Computed values

crystal	symmetry	system	observed	theory	remark	cell volume per atom [Å3/atom]
Cd2Ta2O7	Fd-3m	-	volume = 12.71 Å³/atom (diffraction)	PET-OMat-S+D3(BJ) (machine-learned potential)	-	13
4H-ZnS	P63mc	+0.75% biaxial strain in the (0001) plane	unstrained ZnS (4-layer polytype, P63mc): volume = 19.81 Å³/atom (diffraction)	PBEsol	-	19
hafnium monosilicide (HfSi)	Cmmm, no. 65	-	HfSi (Pnma): volume = 16.97 Å³/atom (diffraction)	LDA	-	17
intermetallic FePtPdNi	Pmmm, no. 47	+0.75% biaxial strain in the (010) plane	-	EAM (force field)	-	13
scheelite-type INaO4	-	-	volume = 14.18 Å³/atom (diffraction)	PBE	-	15
In2PAs	P-4m2	+2% uniaxial strain along [001]	-	SevenNet-l3i5+D3(BJ) (machine-learned potential)	-	27
Co3NiPt4	Im-3m	-	-	EAM (force field)	-	12
intermetallic PtPd2	Cmmm, no. 65	-	-	SevenNet-l3i5 (machine-learned potential)	-	15
ordered Mg0.25Zn0.75S0.5Se0.5	P3m1, no. 156	-	-	rSCAN	-	22
In2CS	P3m1	+2% biaxial strain in the (0001) plane	-	MACE-MPA-0 (machine-learned potential)	-	22
CSiV2	Pmmn, no. 59	at 3 GPa	-	r2SCAN	-	12
1T-platinum diselenide	-	-	volume = 20.18 Å³/atom (diffraction)	r²SCAN+rVV10	doubtful: it relaxed to a cell whose proportions differ from the given one's by over 8%	21
ordered Sc0.75In0.25N	C2/m, no. 12	C2/m order with 38% unlike pairs	-	PBEsol	-	12
VNbO4 (vanadium niobium oxide)	P-42_1m, no. 113	spins alternating (100) planes	-	PBEsol	-	11
Al2NP	R3m, no. 160	-1.5% uniaxial strain along [0001]	-	PBE	-	15
GeNi3PdSi3	Pm, no. 6	-	-	PET-OMat-S (machine-learned potential)	-	13
Ni3Cu3Si2 (nickel copper silicide)	Pmm2, no. 25	-	-	LDA	-	11
rhombohedral bismuth selenide	-	-	volume = 28.38 Å³/atom (diffraction)	PBE+D3(BJ)	-	28
Bi2In3P	P3m1, no. 156	-	-	PET-OMat-S (machine-learned potential)	-	35
HfTiV2N4	P2/m	-	-	PBEsol	-	9
Al3BSb4	P-43m	-3% uniaxial strain along [001]	-	PBE	-	27
ordered Mg0.5Zn0.5Te	P3m1, no. 156	-	-	LDA	-	30
aluminum monoxycarbide (Al2CO)	P-6m2, no. 187	-	-	LDA	-	10
SSeW	Cm, no. 8	-1.6% biaxial strain in the (100) plane	-	PET-MAD-S 1.6+D3(BJ) (machine-learned potential)	-	19
Bi3GeSbTe7	P3m1, no. 156	at 1 GPa	-	rev-vdW-DF2	-	32
BrF5Li6	P2/m, no. 10	at 6 GPa	-	PBE	-	10
ordered Sn0.375Ge0.625	Pm, no. 6	at 0.5 GPa	-	PET-OMat-S (machine-learned potential)	-	28
GePd3Pt3Si2	P-62m, no. 189	+3.6% biaxial strain in the (0001) plane	-	r2SCAN	-	15
mercuric bromide (HgBr2)	P4_2/nmc, no. 137	-	HgBr2 (Cmc21): volume = 32.73 Å³/atom (diffraction)	rev-vdW-DF2	-	33
PdAgSn8	C222	-	-	revPBE	-	27
intermetallic Hf3Zn	Pmm2, no. 25	-	-	MACE-MPA-0 (machine-learned potential)	-	20
ordered Sc0.5In0.25Ga0.25N	Pmm2, no. 25	-	-	PBE	-	12